| compound | symmetry | case | theory | remark | result | experiment |
|---|---|---|---|---|---|---|
| BeBr2 | Ibam | - | PBE+D3(BJ) | - | mean atomic volume 26.5 Å3/atom | volume = 26.77 Å³/atom (diffraction) |
| W2S3Te | #44 | - | DFT (LDA) | doubtful: it includes the strain energy of another functional's geometry | formation energy from the elements -0.86 eV/atom | - |
| Zn4SeTe3 | P-4m2 | - | DFT (PBE) | - | mean atomic volume 27.8 Å3/atom | - |
| Ga2PCl | #156 | - | DFT (PBE) | - | electronic density of states near the Fermi level (within about 0.4 eV) 0.155 states/eV per atom | - |
| BiSbSe2Te | #160 | - | MACE-MPA-0+D3(BJ) (machine-learned potential) | - | bulk modulus K 37 GPa | BiSbSe2Te (alloy, R-3m): bulk modulus = 46.5 GPa (high-pressure X-ray diffraction) |
| SiMoN2F4 | #38 | keeping the GeMoN2F4 lattice | AM05 | - | calculated electronic band gap 2.39 eV | - |
| SnSi4Ge5 | #160 | (0001)-plane biaxial strain: -2% | MACE-MPA-0 (machine-learned potential) | - | strain energy 8.160 meV atom⁻¹; mean in-plane stress (negative in compression) -2.909 GPa | - |
| CsCl-type SiRu | #221 | - | revTPSS | - | electronic density of states near the Fermi level (within about 0.2 eV) 0.141 states/eV per atom | - |
| Ge2SSe3 | #156 | - | PBE+D3(BJ) | - | mean atomic volume 21.6 Å3/atom | - |
| K2NaCl3 | #164 | (0001)-plane biaxial strain: -0.75% | DFT (r2SCAN) | - | calculated electronic band gap 5.89 eV | - |
| nickel(II) iodide | - | free-standing 2D crystal | hybrid DFT (HSE06) | - | net magnetic moment μ 0.67 Bohr magnetons per atom | - |
| Zn5SSe4 | #160 | - | PET-OMat-S (machine-learned potential) | - | mean atomic volume 22.9 Å3/atom | - |